{"formula": "TiS2", "sg": "No. 164", "case": "+1.5% (0001) biaxial strain", "experiment": "unstrained TiS2 (P-3m1): volume = 18.96 Å³/atom (diffraction)", "xc": "PBE+D3(BJ)", "volume [Å³ per atom]": 18.4}